Computed values

Q: What does r²SCAN+D4 give for orthorhombic Cd2SnO4?
A: The volume is 12.6 Å³/atom.
Experiment gives it a volume of 12.51 Å³/atom (diffraction).

Q: What does vdW-DF3-opt2 give for sphalerite (ZnS)?
A: The bulk modulus is 74 GPa.
When it is measured, the bulk modulus is 77.1 GPa (cubic).

Q: What does B3LYP give for CdI2-type ZrSe2 (remark: it relaxed far from the starting structure)?
A: The calculated band gap is 1.79 eV.
As measured, ZrSe2 (P-3m1) has a band gap of 1.1 eV (1T).

Task: estimate the revPBE+D3 result for CaZn2P2 (P-3m1).
Answer: lattice constant a 3.960 Å and lattice constant c 6.659 Å
Experimentally, CaZn2P2 (P-3m1) has a = 4.038, c = 6.836 Å (trigonal P-3m1 Zintl phase, powder X-ray diffraction refinement).

Q: What does RPBE give for tetragonal BaTiO3 (P4mm, #99)?
A: The lattice constant a is 3.986 Å and the lattice constant c is 4.447 Å.
In experiments on it, a = 3.994, c = 4.038 Å (tetragonal, phase stable 263-397 K).

Task: estimate the r²SCANh result for pseudobrookite MgTi2O5 (at the r2SCAN geometry).
Answer: calculated band gap 4.16 eV
In experiments on it, the band gap is 3.6 eV (298 K).

Task: estimate the HSEsol result for rutile ZnF2.
Answer: static permittivity 7.4

Q: What does optB86b-vdW give for tetragonal Cu2 Sc1 (I4/mmm, #139)?
A: The energy of formation is -0.28 eV/atom.